Simulation summary

compound; space group; functional; mean atomic volume [A^3/atom]; expt.
tetragonal yttrium tantalate; No. 115; SevenNet-l3i5+D3(BJ) (machine-learned potential); 11.3; YTaO4 (P2/c): volume 12.25 Å³/atom (diffraction)